tetragonal dimanganese boride (Mn2B) [I4/mcm], +1% (100) biaxial strain by DFT-r2SCAN -> volume 8.7 Å^3/atom; vs measured: unstrained Mn2B (I4/mcm): volume = 9.29 Å³/atom (diffraction)
TaNbAl6 [P4/mmm] by HISS -> volume 16.8 Å^3/atom
tetragonal AgPt [P4/nmm], superlattice period 4 + 4 by MS-B86bl -> volume 15.9 Å^3/atom
Ca2LuWO6 [C2/m] by DFT-HSE06 -> volume 12.8 Å^3/atom
hexagonal Ti2CuAg3 [P-6m2], +1.5% (11-20) biaxial strain by DFT-r2SCAN -> volume 16.2 Å^3/atom
tetragonal SrCaTi2N4 [P4mm] by DFT-PBEsol -> volume 13.7 Å^3/atom
tetragonal Ca4Zn [I4/m] by PET-OMAD-S (machine-learned potential) -> volume 33.6 Å^3/atom
tetragonal Nb4Ru3Al [P4/mmm] by DFT-HSE06 -> volume 16.0 Å^3/atom